{"compound": "rutile TiO2", "system": "(101) film at -2% biaxial strain, space group P21/c, the ideal rutile cell's axes", "method": "r2SCAN+rVV10", "remark": "not checked against measurements", "unit-cell dimension a [Å]": 4.542, "lattice parameter b [Å]": 4.492, "c lattice parameter [Å]": 2.965, "cell volume per formula unit [Å^3]": 30.23, "maximum absolute deviation of the lattice angles α, β, γ from 90° [degrees]": 1.9}
{"compound": "halite-type GaN with lutetium replacing 33.3% of the host cations", "system": "fully relaxed, single Ga32Lu16N48 SQS", "method": "r²SCAN", "remark": "not checked against measurements", "a-axis length [Å]": 4.490}
{"compound": "polar orthorhombic (Pca2_1) Hf0.5Zr0.5O2, Y on 12.5% of cation sites, Ce on 6.25% of cation sites, compensating O vacancies on 3.12% of O sites", "system": "fully relaxed, single Hf13Zr13Y4Ce2O62 SQS", "method": "HSE", "remark": "not checked against measurements; the polar phase is strongly distorted; a more distorted form of the stress-free polar phase is lower", "a-axis length [Å]": 5.246, "lattice constant b [Å]": 5.127, "c-axis lattice constant [Å]": 5.143}
{"compound": "cobalt", "space_group": "P6_3/mmc", "system": "at a constant hydrostatic pressure of 8 GPa", "method": "r²SCAN", "unit cell dimension a [Å]": 2.444, "c lattice constant [Å]": 3.969}
{"compound": "AlN:Ca,Zr (8.33 and 8.33 cat%, respectively), layered hexagonal structure with the layers fixed flat", "system": "fully relaxed, single Al40Ca4Zr4N48 SQS", "method": "r²SCAN", "remark": "not checked against measurements", "a-axis length [Å]": 3.385, "c-axis lattice constant [Å]": 4.311}
{"compound": "rs-AlN with 25 cation% Mg and 25 cation% Zr", "system": "fully relaxed, single Al24Mg12Zr12N48 SQS", "method": "GGA-PBEsol", "remark": "not checked against measurements", "a-axis length [Å]": 4.291}
{"compound": "AlN:Mg,Ta (16.7 and 8.33 cat%, respectively), layered hexagonal structure with the layers fixed flat", "system": "wz (0001) in-plane lattice, ε_∥ = +2%, 1 SQS, Al36Mg8Ta4N48", "method": "GGA-PBEsol", "remark": "not checked against measurements", "a-axis length [Å]": 3.252, "c-axis lattice constant [Å]": 4.337}
{"compound": "TiO2 (rutile phase, 8-f.u. supercell, 1 Ti replaced with Hf)", "system": "(110) epi film, biaxial strain 0%, SG C2/m, ideal rutile axes a ≤ b", "method": "GGA-PBEsol", "remark": "not checked against measurements; for one orientation of the dopants", "unit-cell dimension a [Å]": 4.631, "lattice parameter b [Å]": 4.631, "c lattice parameter [Å]": 2.977, "cell volume per formula unit [Å^3]": 31.92, "maximum absolute deviation of the lattice angles α, β, γ from 90° [degrees]": 0.7}
{"compound": "RhTi2", "space_group": "I4/mmm", "method": "GGA-PBEsol", "unit cell dimension a [Å]": 3.0332, "c lattice constant [Å]": 9.6863, "measured": "a = 3.06, c = 9.81 Å (MoSi2 type, alloy with 30 at.% Rh)"}
{"compound": "polar orthorhombic (Pca21) ZrO2 with Y on 6.25% of the cation sites and Nb on 6.25% of the cation sites", "system": "(001) film at -2% biaxial strain, one quasi-random Zr28Y2Nb2O64 cell", "method": "DFT-LDA", "remark": "not checked against measurements", "a-axis length [Å]": 5.112, "lattice constant b [Å]": 4.923, "c-axis lattice constant [Å]": 5.115}
{"compound": "GaRh5Sc2B2", "space_group": "P4/mbm", "method": "r²SCAN", "unit cell dimension a [Å]": 9.257, "c lattice constant [Å]": 3.059, "measured": "a = 9.253, c = 3.05 Å (diffraction)"}
{"compound": "TiO2:Lu (rutile, 2 Lu_Ti + 1 V_O in 16 f.u.)", "system": "most stable configuration found, cell and ions fully relaxed, P1 symmetry, ideal rutile axes (a ≤ b)", "method": "r2SCAN+rVV10", "remark": "not checked against measurements; the rutile cell can't hold a distortion that may lower it", "unit-cell dimension a [Å]": 4.623, "lattice parameter b [Å]": 4.642, "c lattice parameter [Å]": 3.025, "cell volume per formula unit [Å^3]": 32.43, "maximum absolute deviation of the lattice angles α, β, γ from 90° [degrees]": 2.4}
{"compound": "B-doped wurtzite Al0.75Sc0.25N with B on 2.08% of cation sites", "system": "fully relaxed, single Al35Sc12BN48 SQS", "method": "r2SCAN+rVV10", "remark": "not checked against measurements", "a-axis length [Å]": 3.212, "c-axis lattice constant [Å]": 4.973}
{"compound": "Hf0.5Zr0.5O2 in the polar orthorhombic Pca2_1 phase", "system": "film orientation (001), -3% biaxial strain, Hf16Zr16O64 simulation cell, one quasi-random structure", "method": "DFT-LDA", "remark": "not checked against measurements", "a-axis length [Å]": 5.042, "lattice constant b [Å]": 4.847, "c-axis lattice constant [Å]": 5.127}
{"compound": "rutile (110) TiO2/HfO2 SL", "system": "alternating 2 and 2 cation layers, zero stress, space group P-1, ideal rutile axes with a ≤ b", "method": "GGA-PBEsol", "remark": "not checked against measurements", "unit-cell dimension a [Å]": 4.737, "lattice parameter b [Å]": 4.743, "c lattice parameter [Å]": 3.106, "cell volume per formula unit [Å^3]": 34.87, "maximum absolute deviation of the lattice angles α, β, γ from 90° [degrees]": 1.5}
{"compound": "Al- and Nb-codoped o-HfO2 (Pca2₁), Al at 6.25% and Nb at 6.25% of the cation sublattice", "system": "fully relaxed, single Hf28Al2Nb2O64 SQS", "method": "r²SCAN", "remark": "not checked against measurements", "a-axis length [Å]": 5.257, "lattice constant b [Å]": 4.991, "c-axis lattice constant [Å]": 5.036}
{"compound": "wurtzite GaN with 12.5% Mg and 12.5% Hf on the cation sublattice", "system": "fully relaxed, single Ga36Mg6Hf6N48 SQS", "method": "r²SCAN", "remark": "not checked against measurements", "a-axis length [Å]": 3.262, "c-axis lattice constant [Å]": 5.210}
{"compound": "layered hexagonal (held flat) AlN with Be on 8.33% of the cation sites and O on 8.33% of the anion sites", "system": "stress-free, one quasi-random Al44Be4N44O4 cell", "method": "r²SCAN", "remark": "not checked against measurements", "a-axis length [Å]": 3.264, "c-axis lattice constant [Å]": 4.141}
{"compound": "In-substituted AlN in the layered hexagonal phase, kept flat, with In at 33.3% cation-site occupancy", "system": "wz (0001) in-plane lattice, ε_∥ = +2%, 1 SQS, Al32In16N48", "method": "GGA-PBEsol", "remark": "not checked against measurements", "a-axis length [Å]": 3.311, "c-axis lattice constant [Å]": 4.733}
{"compound": "HfO2:Y (Pca2₁, 6.25% cation-site substitution, 1.56% of O sites vacant for charge balance)", "system": "film orientation (111), -2% biaxial strain, Hf30Y2O63 simulation cell, one quasi-random structure", "method": "DFT-LDA", "remark": "not checked against measurements", "a-axis length [Å]": 5.145, "lattice constant b [Å]": 4.959, "c-axis lattice constant [Å]": 5.005}
{"compound": "Cu4KSb2", "space_group": "R-3m", "method": "r²SCAN", "lattice parameter a (hexagonal setting) [Å]": 4.264, "c (hexagonal axes) [Å]": 27.526}
{"compound": "TaH2", "space_group": "Fm-3m", "method": "RPBE", "unit cell dimension a [Å]": 4.558}
{"compound": "In-doped anatase TiO2 with 2 In on the Ti sublattice and 2 Li at interstitial sites per 8 f.u.", "system": "minimum-energy configuration among those examined, symmetry P1, at zero applied stress, ideal anatase axes ordered a ≤ b", "method": "GGA-PBEsol", "remark": "not checked against measurements", "unit-cell dimension a [Å]": 3.890, "lattice parameter b [Å]": 3.947, "c lattice parameter [Å]": 9.716, "cell volume per formula unit [Å^3]": 37.29, "maximum absolute deviation of the lattice angles α, β, γ from 90° [degrees]": 0.7}
{"compound": "Sc-substituted GaN in the layered hexagonal phase, kept flat, with Sc at 33.3% cation-site occupancy", "system": "wz (0001) in-plane lattice, ε_∥ = +2%, 1 SQS, Ga32Sc16N48", "method": "DFT-LDA", "remark": "not checked against measurements", "a-axis length [Å]": 3.335, "c-axis lattice constant [Å]": 4.631}